wurtzite aluminum antimonide was studied in r²SCAN+rVV10 with the gap of HSE06, with independent particles, where its maximum principal index of refraction at λ = 1550 nm equals 3.24.
Within r²SCAN+U, triclinic SrNi₂(PO₄)₂ (space group P1̄) is found to have a mean atomic volume of 11.6 Å³ per atom. Experimentally, it has a volume of 11.50 Å³/atom (diffraction).
In2V2O7 (space group C2/m) (start: r²SCAN) was studied in spin-polarised G0W0 from r²SCAN, where its r²SCAN-based G₀W₀ offset of the lowest unoccupied d level above the conduction band edge equals 0.00 eV.
Cd4O3(OH)2 (space group P-3m1) was studied in r²SCAN+D4, where its bulk modulus B equals 93 GPa.